Computed values

Q: What does PBE give for In$_6$P$_5$As (space group P3m1, no. 156)?
A: The lattice parameter a is 4.228 Å and the length of lattice vector c is 20.84 Å.

Task: estimate the PBE result for Mn at the Ga position (Mn$_\text{Ga}$) in a sheet of NiGa$_2$S$_4$ (nickel gallium sulfide) (sublattice concentration 1/8) (remark: not the ground state).
Answer: lattice parameter a 3.653 Å, out-of-plane distance between the outermost atoms 8.968 Å, average distance from the dopant site to its 4 nearest neighbors 2.362 Å and per-atom area change ΔA/A$_0$ -0.534 %

Task: estimate the PBEsol result for Cd at the Mg position (Cd$_\text{Mg}$) in ilmenite-type magnesium metastannate (sublattice concentration 1/8).
Answer: lattice parameter a 5.313 Å, length of lattice vector c 14.19 Å, average distance from the dopant site to its 6 nearest neighbors 2.282 Å and atomic volume change ΔΩ/Ω$_0$ 1.947 %

In the lab, CrSiTe3 (R-3) shows a = 6.772, c = 20.671 Å (layered rhombohedral, hexagonal setting, powder XRD).
Task: estimate the rVV10 result for CrSiTe$_3$ (chromium silicon telluride) (space group R$\bar{3}$, no. 148).
Answer: lattice parameter a 6.897 Å and length of lattice vector c 20.69 Å